[DFT-PBE] ScTlSe2 [R-3m], -3.6% uniaxial strain along [0001]: elastic strain energy = 7.259 meV per atom, uniaxial stress σ (positive in tension) = -2.377 GPa
[MS2] Sn2Si3Ge5 [I-4m2], -2.4% axial strain in the [110] direction: average volume per atom = 23.8 Å³/atom
[rigid-ion Morse (force field)] cubic BaTiO3 [Pm-3m], -2.4% uniaxial strain along [110]: average volume per atom = 12.7 Å³/atom; vs experiment: unstrained BaTiO3 (Pm-3m): volume 13.61 Å³/atom (diffraction)
[WC] zinc-blende AlP, -0.8% (111) biaxial strain: hole eff. mass (directional harmonic avg.) = 0.344 mₑ
[DFT (r2SCAN)] SiSn [P63mc], +2% axial strain in the [1-100] direction (remark: without LO-TO splitting): maximum zone-center phonon frequency (no LO-TO splitting) = 346 cm-1
[DFT-PBE] In3N2As [P3m1]: lattice parameter a = 3.776 Å, lattice constant c = 9.694 Å, crystal density = 6.206 g/cm3, mean NN distance = 2.264 Å
[DFT-PBE] CdPO3 [R3], -1.2% axial strain in the [0001] direction (remark: doubtful): hole eff. mass (directional harmonic avg.) = 5.545 mₑ
[optB88-vdW] low kalsilite (AlKSiO4), -3% (11-20) biaxial strain: electron effective mass = 0.50 mₑ
[rev-vdW-DF2] Pb2SnSeTe2 [P3m1]: electron effective mass = 0.12 mₑ
[PBE0@PBE] In3P2As [P3m1], P3m1 atomic arrangement with 17% mixed pairs: theoretical E_gap = 1.67 eV
[DFT-PBEsol] SnHfGe2O8 [Cmm2], -2.4% (010) biaxial strain: hole eff. mass (directional harmonic avg.) = 1.634 mₑ, elastic strain energy = 25.56 meV per atom, mean in-plane stress (negative in compression) = -16.11 GPa
[DFT (LDA)] TiOCl2 [P4/mmm]: theoretical minimum direct band gap = 1.185 eV
[DFT-PBEsol] Sr2TiSnO6 [Fm-3m]: lattice parameter a = 7.961 Å, crystal density = 5.764 g/cm3, mean NN distance = 2.126 Å, shortest Ti–neighbor distance in the first coordination shell = 1.942 Å, longest Ti bond length in the first coordination shell = 1.942 Å
[DFT (r2SCAN)] SrC2N2S2 [C2/c], (001) in-plane biaxial strain of -3%, no out-of-plane cell relaxation: hole eff. mass (directional harmonic avg.) = 1.639 mₑ, elastic strain energy = 9.646 meV per atom, mean in-plane stress (negative in compression) = -2.668 GPa
[DFT-PBE] Ru2GeSi [P21], -0.75% uniaxial strain along [010]: lattice parameter a = 4.820 Å, lattice parameter b = 4.780 Å, lattice constant c = 4.839 Å, crystal density = 9.023 g/cm3, mean NN distance = 2.426 Å, shortest Ru–neighbor distance in the first coordination shell = 2.409 Å
[PBE+D3(BJ)] Hf2CS2 [I4/mmm] (remark: without LO-TO splitting): maximum zone-center phonon frequency (no LO-TO splitting) = 587 cm-1